Calculated properties

Within PBEsol, tetragonal MnNiSb in I-4m2 (remark: not the ground state) is found to have a density of 7.874 g/cm³, a mean distance to the nearest neighbour of 2.526 Å, a lattice constant a of 4.141 Å, a lattice constant c of 5.791 Å and a mean distance from the Ni site to its 8 nearest neighbours of 2.526 Å. In the lab, MnNiSb (C1_b half-Heusler, F-43m) shows a density of 7530 kg/m³. Within PBEsol, cubic trilithium bismuthide is found to have a volume of 18.3 Å³ per atom. rhombohedral Mn2FeLiO6 in R3 was studied in PBEsol, where its magnetic moment equals 0.10 μB per atom. Zn4SSe2Te in P3m1 was studied in Stillinger-Weber (force field) (remark: without LO-TO splitting), where its highest zone-center phonon equals 424 cm⁻¹. Within PBE, cubic Pt6MgCaO8 in Pm-3 is found to have a volume of 12.3 Å³ per atom. rhombohedral AlScMgO4 in R3m (biaxially strained by +1.5% in the (0001) plane, cell otherwise fixed) was studied in PBE, where its lowest optical phonon at the zone centre (negative if imaginary) equals 137.6 cm⁻¹, its mean electronic relative permittivity equals 3.683, its long-wavelength refractive index (mean over directions) equals 1.919 and its birefringence (extraordinary less ordinary index) equals -0.119. Measurements on unstrained AlScMgO4 (YbFe2O4 type, R-3m) find a refractive index of 1.8237 (single crystal, at 900 nm, in the basal plane, variable angle spectroscopic ellipsometry). Within PBE, ScGaO3 in R32 (+2.4% biaxial strain in the (0001) plane, other dimensions held) is found to have a calculated band gap of 3.23 eV. trigonal Mo2W2S3Se5 in P3m1 (biaxially strained by +0.8% in the (0001) plane) was studied in GLLB-SC, where its calculated band gap equals 0.68 eV. Within PET-MAD-S 1.6 (machine-learned potential), WTi2VS8 in Cmm2 (+1.2% biaxial strain in the (001) plane) is found to have an energy relative to the unstrained cell of 3.112 meV/atom and a mean in-plane stress, positive in tension of 2.172 GPa. SnGe in R-3m (-3% biaxial strain in the (11-20) plane) was studied in r2SCAN, where its lattice constant c equals 20.84 Å, its density equals 5.657 g/cm³, its mean distance to the nearest neighbour equals 2.573 Å, its shortest distance from Ge to its first shell of neighbours equals 2.542 Å, its longest distance from Ge to its first shell of neighbours equals 2.604 Å and its strain normal to the (11-20) plane equals 2.413 %. Within LDA, 1T-platinum(IV) selenide in P-3m1 (-2% uniaxial strain parallel to [0001]) is found to have a density of states within about 0.2 eV of the Fermi level of 0.242 states/eV per atom, a mean Fermi velocity of 5.124 10⁵ m/s, an energy relative to the unstrained cell of 1.548 meV/atom and a uniaxial stress, positive in tension of -1.209 GPa. Within rev-vdW-DF2, orthorhombic ScBN2 in Pmm2 is found to have an electron effective mass of 0.53 electron masses. Within PBEsol+U, cubic TiGeO4 in F-43m (remark: doubtful) is found to have a hole mass (harmonic mean over directions) of 2.198 m_e. Within WC, orthorhombic VNbN2 in Pmm2 is found to have a formation energy of -1.27 eV per atom. tetragonal hafnium zirconate (HfZrO4) in P4/mmm was studied in PBE (remark: doubtful: it includes the strain energy of another functional's geometry), where its formation energy equals -3.45 eV per atom. RbAgCl2 in P-3m1 was studied in PBE+D3(BJ), where its lowest optical phonon at the zone centre (negative if imaginary) equals 50.67 cm⁻¹.